## Sc₂BiSb (scandium bismuth antimonide) (space group #166)
DFT (r2SCAN) results
volume: 26.3 Å³/atom

## Sr₃Zr₂NbN₆ (strontium zirconium niobium nitride) (space group #12)
r2SCAN+rVV10 results
volume: 14.0 Å³/atom

## Cs2In2Sb2As (space group P21/c)
r2SCAN+rVV10 results
volume: 36.6 Å³/atom

## VOsIrZn (space group F-43m)
DFT (r2SCAN) results
volume: 13.5 Å³/atom

## Fe5Ge4 (space group I4/m)
DFT (r2SCAN) results
volume: 13.6 Å³/atom

## Li₄Zn₃S₅ (lithium zinc sulfide) (space group #160)
DFT (r2SCAN) results
volume: 17.8 Å³/atom

## MgHfN₂ (magnesium hafnium nitride) (space group #141)
DFT (r2SCAN) results
volume: 11.1 Å³/atom

## Cs-Hf-In-Bi compound CsHf₁₂In₃Bi₃ (space group #38)
r2SCAN+rVV10 results
volume: 25.4 Å³/atom

## CaC₂-II
PBE0 results
volume: 16.1 Å³/atom
experiment: CaC2 (P-1): volume = 16.32 Å³/atom (diffraction)

## SiAsS (space group #2)
rev-vdW-DF2 results
volume: 23.1 Å³/atom

## RbHf4Ta2N9 (space group P-1)
DFT (r2SCAN) results
volume: 16.2 Å³/atom

## BaSr₂SiO₅ (space group #140)
DFT (r2SCAN) results
volume: 14.9 Å³/atom

## Hf₂B₂O₇ (space group #92)
DFT (r2SCAN) results
volume: 9.4 Å³/atom

## Ba₃Bi₂O₆ (barium bismuth oxide) (space group #139)
DFT (r2SCAN) results
volume: 19.3 Å³/atom

## PtRh2S4 (space group C2/m)
r2SCAN+rVV10 results
volume: 16.3 Å³/atom

## TlBiS2 (space group Fd-3m)
DFT (r2SCAN) results
volume: 27.0 Å³/atom
experiment: TlBiS2 (R-3m): volume = 26.59 Å³/atom (295 K, diffraction)

## Ru₃Rh₃Pt₄Ge₂ (ruthenium rhodium platinum germanide) (space group #156)
r2SCAN+rVV10 results
volume: 14.2 Å³/atom

## SrSnSe2 (space group Fd-3m)
r2SCAN+rVV10 results
volume: 29.1 Å³/atom

## LiInO₂ (lithium indium oxide) (space group #227)
r2SCAN+rVV10 results
volume: 10.9 Å³/atom

## Sc2Hf5NbN8 (space group P-3m1)
DFT (r2SCAN) results
volume: 11.4 Å³/atom

## Co₄Ge₃As (space group #6)
DFT (r2SCAN) results
volume: 13.0 Å³/atom

## Ni-Rh-Pt compound Ni₃RhPt₂ (space group #123)
DFT (r2SCAN) results
volume: 12.9 Å³/atom

## Co2IrPt (space group Cmcm)
DFT (r2SCAN) results
volume: 13.1 Å³/atom

## bismuthinite (Bi₂S₃) (space group #62)
DFT (r2SCAN) results
volume: 26.1 Å³/atom
experiment: volume = 25.35 Å³/atom (diffraction)

## Hf₆C₂N₅ (space group #164)
DFT (r2SCAN) results
volume: 11.8 Å³/atom

## Ti₃S₄ (titanium sulfide) (space group #164)
r2SCAN+rVV10 results
volume: 17.0 Å³/atom

## PtSnS (platinum tin sulfide) (space group #29)
r2SCAN+rVV10 results
volume: 19.3 Å³/atom

## Na2BiNbO6 (space group R-3)
DFT (r2SCAN) results
volume: 13.5 Å³/atom

## Zn₇Ni₁₁AlCmO₃₂ (space group #8)
r2SCAN+U results
volume: 9.9 Å³/atom

## Zr2Sn (space group P63/mmc)
DFT (PBEsol) results
volume: 21.4 Å³/atom

## Ag4AuGa3(SO4)8 (space group P-1)
DFT (r2SCAN) results
volume: 12.8 Å³/atom

## BeAl₂GeO₆ (space group #33)
DFT (r2SCAN) results
volume: 8.5 Å³/atom